Calculations on AuBiH4 in #65 with vdW-DF-cx yield a mean density of states in a window of roughly ±0.2 eV centred on EF of 0.243 states/eV per atom.
Calculations on LaIrSi3 in #107 with PBEsol yield a ρλ product along [001] of 19.09 10⁻¹⁶ Ω m².
Calculations on ordered In0.5Sc0.5N in #160 with WC yield a directional harmonic mean hole mass ⟨1/mh*⟩⁻¹ of 0.901 m_e.
With PBE0@PBE, we obtain for Mg2CdZnO4 in P4mm (+0.8% uniaxial strain along [110]) a theoretical minimum vertical band gap of 4.356 eV.
Calculations on YSc2In3N6 in #12 (under biaxial strain of +1% in the (010) plane) with revTPSS (remark: doubtful) yield a directional harmonic mean hole mass ⟨1/mh*⟩⁻¹ of 0.558 m_e.
Calculations on Ta2TiMoS8 in #25 with r²SCAN yield a mean density of states in a window of roughly ±0.4 eV centred on EF of 0.574 states/eV per atom.
With PBE, we obtain for BaFe2Se4 in #182 a maximum local spin moment of 3.121 μB. Experiment gives BaFe2Se4 (I4/m) an ordered moment of 2.09 μB (for Fe, 2 K, neutron powder diffraction).
Calculations on rocksalt zinc monoxide in #225 (under biaxial strain of -2% in the (111) plane) with PBE yield a length of lattice vector a of 4.305 Å, a density of 6.783 g/cm^3, a mean nearest-neighbour distance of 2.152 Å, a smallest first-neighbour distance of oxygen of 2.152 Å, a distance from O to its farthest first-shell neighbor of 2.152 Å and a (111) out-of-plane strain of 1.631 %. Experiment gives ZnO (rock-salt (NaCl), Fm-3m) a = 4.28 Å (metastable, retained after pressure release, energy-dispersive X-ray diffraction). Experiment gives unstrained ZnO (rock salt, Fm-3m) a density of 6.91 g/cm³.
With r²SCAN, we obtain for cubic VFeSb a ΔHf of -0.13 eV/atom.
With SCAN, we obtain for Sn2Pb3Si3 in #160 an atomic volume of 31.3 Å³ per atom.
With r²SCAN, we obtain for Co3Ni2Si10 in #12 (-2% strain applied along the [100] axis) an atomic volume of 12.5 Å³ per atom.
With HSE06, we obtain for In2AlP2Sb in Imm2 a theoretical minimum vertical band gap of 0.955 eV.
Calculations on CoCu3 in #65 (under biaxial strain of -1.5% in the (001) plane) with PBEsol yield a distance from Cu to its farthest first-shell neighbor of 2.490 Å and a (001) out-of-plane strain of 1.143 %.
With PBE+D3(BJ), we obtain for ordered GaSe0.5S0.5 in #187 (under biaxial strain of -1.5% in the (0001) plane) (remark: without LO-TO splitting) a top zone-centre optical mode of 350 1/cm. Measurements on unstrained GaSe0.5S0.5 (alloy, layered hexagonal, P63/mmc) find a highest zone-centre phonon of 340 cm⁻¹ (Raman spectroscopy).
Calculations on Fe2Pt3Ni3 in #99 (under biaxial strain of +1% in the (001) plane) with PET-OMat-S (machine-learned potential) yield an atomic volume of 13.1 Å³ per atom.
Calculations on AuAg9In2 in Cmmm with PET-OMAD-S (machine-learned potential) yield a minimum optical phonon frequency ω_min at the Γ point (imaginary modes negative) of 45.22 1/cm.